Calculated properties

Ti4Nb2Ni9 (space group Cm) | r2SCAN+rVV10 | near-Fermi-level density of states (DOS, window half-width ≈ 0.4 eV): 0.854 states/eV per atom | energy of mixing ΔE_mix (reference states: Ti2Ni3 and Nb2Ni3, both in space group C2/m): 3.838 meV/atom
IrSn2 (space group Fm-3m) | r2SCAN+SOC | near-Fermi-level density of states (DOS, window half-width ≈ 0.2 eV): 0.403 states/eV per atom | mean carrier speed at the Fermi energy: 7.398 10⁵ m/s
Hf3ZrPt4Al2Bi2 (space group C2) | HSE06 hybrid DFT | calculated energy band gap: 1.18 eV
Pt2Sn (space group I4/mmm), (100) surface, 7.8 Å slab | r2SCAN meta-GGA | near-Fermi-level density of states (DOS, window half-width ≈ 0.2 eV): 0.545 states/eV per atom
CsZnInP2 (space group C2/m), (010) surface, 6.2 Å slab | PET-OMat-S (machine-learned potential) | surface energy γ: 0.41 J/m2
1T-TiTe2 (space group P-3m1), Al replacing Ti (Al_Ti), 1/9 substitution | r2SCAN+D3(BJ) | near-Fermi-level density of states (DOS, window half-width ≈ 0.4 eV): 0.401 states/eV per atom
Sr2LaF8 (space group Immm), (001) surface, 18.2 Å slab | HSE06 hybrid DFT | E_vac − EF: 7.40 eV
Hf3Ti5Co4Au4 (space group Cm) | GGA-PBEsol | enthalpy of formation: -0.41 eV per atom
stannite Cu2FeSnS4, (100) surface, 8.1 Å slab | r2SCAN meta-GGA (remark: not the ground state) | E_vac − EF: 5.70 eV
Ag2Zn2TeO6 (space group C2/m) | r2SCAN+rVV10 | hole effective mass (harmonic mean over directions): 1.651 mₑ
Mn3Au4 (space group I4/mmm), vanadium replacing Mn (14-fold site), 1/15 substitution | mBEEF (remark: not the ground state; doubtful: it includes the strain energy of another functional's geometry) | ΔE_sub: 0.19 eV
cubic BaSnO3 (space group Pm-3m), Se replacing Sn (Se_Sn), 1/8 substitution | r2SCAN+D3(BJ) | calculated widest band gap in the vicinity of the Fermi level: 2.538 eV | calculated energy gap between occupied and unoccupied states: 2.538 eV; vs expt.: undoped BaSnO3 (perovskite, Pm-3m): band gap = 3.1 eV
La3Pt2Ge4 (space group C2/m), Lu replacing La (Lu_La) (site 2 of 2), 11.1% Lu-doped | MVS | near-Fermi-level density of states (DOS, window half-width ≈ 0.4 eV): 0.445 states/eV per atom
Pb2Sn4Se5Te (space group P3m1), neutral Se-site vacancy (V_Se) (site 4 of 5), supercell size: 36 atoms, reference: pure elements | PET-OMat-S (machine-learned potential) | E_form: 2.03 eV
Ru2Ir2Co (space group R3m), (11-20) surface, 9.3 Å slab | r2SCAN meta-GGA (remark: doubtful) | E_vac − EF: 4.67 eV
Ti3Re8Al (space group P3m1) | DFT-LDA (remark: doubtful: it includes the strain energy of another functional's geometry) | enthalpy of formation: -0.11 eV per atom
In5AlP4Sb2 (space group P3m1), Sn replacing Sb (Sn_Sb) (site 1 of 2), 1/6 substitution | TM (remark: doubtful: it includes the strain energy of another functional's geometry) | ΔE_sub: 0.38 eV
La2Ni2Au (space group Cmmm), (110) surface, 11.3 Å slab | HSEsol | near-Fermi-level density of states (DOS, window half-width ≈ 0.2 eV): 0.648 states/eV per atom
chalcopyrite CdGeP2 (space group I-42d) | HSE06 hybrid DFT | calculated widest band gap in the vicinity of the Fermi level: 1.706 eV | calculated energy gap between occupied and unoccupied states: 1.706 eV; vs expt.: band gap = 1.8 eV
Zr2V3Al (space group R-3m), neutral Al-site vacancy (v_Al), supercell size: 24 atoms, reference: pure elements | mBEEF (remark: doubtful: it includes the strain energy of another functional's geometry) | E_form: 3.83 eV
TiAlN (space group I-4m2), (100) surface, 8.3 Å slab | DFT-LDA | near-Fermi-level density of states (DOS, window half-width ≈ 0.2 eV): 0.643 states/eV per atom
Y2InSn2 (space group P4/mbm), (100) surface, 7.7 Å slab | r2SCAN meta-GGA | calculated energy band gap: 0.00 eV
Cd3ZnO4 (space group Pmn21), Hg replacing Zn (Hg_Zn), 1/4 substitution | HSE06 hybrid DFT (remark: doubtful: it includes the strain energy of another functional's geometry) | ΔE_sub: 2.94 eV
Fe2ZnAl (space group P4/mmm), Ga replacing Al (Ga_Al), 1/8 substitution | PBEsol+DMFT | maximum dynamically screened moment of a d shell in the paramagnetic state: 1.699 μ_B | largest equal-time local magnetic moment of any d shell: 2.217 μ_B